[DFT (r2SCAN)] LaPd2Ge2 [I4/mmm], (100) surface, 6.5 Å film: work function φ = 3.94 eV
[DFT (LDA)] fcc copper: average volume per atom = 10.9 Å³ per atom; vs measured: volume = 11.49 Å³/atom (180 K, diffraction)
[DFT (PBEsol)] titanium monosulphide [P-6m2], neutral sulfur vacancy, 36-atom simulation cell (remark: doubtful: the average over energy may be far from the value at the Fermi level itself, and can even change the other way): density of states within about 0.4 eV of the Fermi energy = 0.419 states/eV per atom
[PET-OMAD-S+D3(BJ) (machine-learned potential)] HfZrSe4 [C2/m], sheet, 1 layer: cleavage energy = 0.73 J/m^2
[DFT (PBEsol)] TiLa2MgO6 [P21/c]: formation enthalpy = -3.37 eV/atom
[rev-vdW-DF2] Hf8N5 [P-4m2], carbon substitutional on nitrogen (site 3 of 4), substituted fraction x = 1/10 (remark: doubtful: it includes the strain energy of another functional's geometry): energy of substitution = 1.75 eV
[DFT (LDA)] SnHfSe4 [P2/m], atomically thin sheet, 2-layer stack: work function φ = 6.02 eV
[PBE+D3(BJ)] Rb5H4Cl [I4/mmm], (001) surface, 12.4 Å film (remark: doubtful: it includes the strain energy of another functional's geometry): surface energy per unit area = 0.15 J/m^2
[DFT (PBEsol)] rock salt magnesium monosulfide [Fm-3m]: unit-cell parameter a = 5.180 angstrom, mass density = 2.694 g/cm³, average distance from each atom to its closest neighbor = 2.590 angstrom, minimum interatomic distance = 2.590 angstrom; vs measured: a = 5.19 Å (cF8), density = 2.68 g/cm³ (cubic, theoretical density)
[hybrid DFT (HSE06)] strontium nitride fluoride, (11-20)-oriented film, film thickness ~8 Å, {110}-oriented with respect to the parent cubic axes, Cl in place of the outermost F: VBM depth below vacuum = 2.93 eV
[PBE+D3(BJ)] Bi2Sb4Se2Te7 [P1], neutral tellurium vacancy (site 2 of 7), 30-atom simulation cell: mean outward displacement of first-shell atoms from the defect site = -0.161 angstrom, maximum host-atom displacement Δr_max = 0.487 angstrom
[MACE-MPA-0 (machine-learned potential)] yttrium orthotantalate [P21]: lowest Γ-point phonon frequency excluding acoustic modes (imaginary reported as negative) = 97.88 cm-1